Calculated properties

[PBEsol] Co₂Rh₂Ru(110) slab [I4/mmm], 5.6 Å thick: theoretical band gap = 0.00 eV
[PBE] zinc-blende Sn₀.₅Ge₀.₅(110) slab, slab thickness 8.8 Å, H-passivated: theoretical band gap = 0.58 eV
[PBE0@PBE] ordered Ga₀.₈Al₀.₂P(100) slab [Imm2], 3.9 Å thick: theoretical band gap = 3.40 eV
[PBE] ordered Hf₀.₇₅Ti₁.₂₅N [Amm2]: theoretical band gap = 0.00 eV
[LDA+U] CrVO4-type O₄PV (remark: not the ground state): theoretical band gap = 1.41 eV
[PBE0@PBE] GaN₂OP [Cm]: theoretical band gap = 6.37 eV
[PBEsol] TeZn(110) slab, 17.2 Å thick: theoretical band gap = 1.58 eV; vs expt.: bulk TeZn (F-43m): band gap 2.26 eV (bulk)
[HSE06@PBE] W2MoTe4Se2, sheet: theoretical band gap = 1.55 eV
[HSE06] Si [Ia-3], (110) surface, 7.0 Å film, hydrogen-capped: theoretical band gap = 1.80 eV; vs expt.: bulk Si (BC8, Ia-3): band gap 0.03 eV (direct)
[HSEsol] ordered BiBr₀.₅I₂.₅ [Cm]: theoretical band gap = 2.81 eV
[PBEsol] MoP [P63/mmc], (11-20) surface, 4.8 Å film: theoretical band gap = 0.00 eV; vs expt.: bulk MoP (P-6m2): band gap 0 eV (a metal, no gap)
[PBEsol0] Li₃PS₄(100) slab [I4̄2m], 11.1 Å thick: theoretical band gap = 4.04 eV